First-principles data

CrI3 [R-3] by LDA -> magnetization M 0.8 μB/atom [observed: saturation moment per atom = 0.75 μB (SQUID magnetometry)]
V6CN2 [P312, no. 149] by r2SCAN (remark: doubtful: it includes the strain energy of another functional's geometry) -> formation enthalpy -0.9 eV per atom
manganese(II) selenide (MnSe) [Fm-3m, no. 225] by PBE -> mean density of states in a window of roughly ±0.2 eV centred on E_F 0.509 states/eV per atom, average electron speed at the Fermi level 5.098 10⁵ m/s, spin polarization near E_F -4.97 %, max. atomic spin moment m_s 4.187 μB
Au5Ba [P6/mmm, no. 191] by LDA -> mean atomic volume 21 Å³ per atom [observed: volume = 21.23 Å³/atom (diffraction)]
Sr [Im-3m] by TPSS (remark: doubtful) -> Drude ħω_p (rms average over x, y and z) 2.498 eV
HfN [Fm-3m], on the lattice of InN by PET-OMat-S (machine-learned potential) -> speed of sound (longitudinal, polycrystalline) 4.857 km s⁻¹, transverse sound velocity v_t of the polycrystalline aggregate 2.792 km s⁻¹, Debye temperature from elastic wave velocities 391.6 K [observed: unstrained HfN (B1, Fm-3m): Debye temperature = 421 K (calorimetric, computed per mole of metal atoms only, low-temperature specific heat)]
PbTa2O6 [R3] by PBE -> formation enthalpy -2.6 eV per atom
AlMoTiC [P-3m1, no. 164] by r2SCAN+rVV10 (remark: without LO-TO splitting) -> highest Γ-point phonon frequency 653 1/cm
ordered Si0.5Ge0.5 [R3m, no. 160], (11-20) plane strained biaxially by +0.5% by PBE -> theoretical E_g (direct) 0.658 eV
WPF [P-6m2, no. 187] by LDA -> mean density of states in a window of roughly ±0.2 eV centred on E_F 0.948 states/eV per atom
MoPd2NiGe2 [P-4m2] by PBE -> mean atomic volume 15 Å³ per atom
monoclinic MnSb2S4, (001) plane strained biaxially by -1.5% by r2SCAN -> max. atomic spin moment m_s 4.378 μB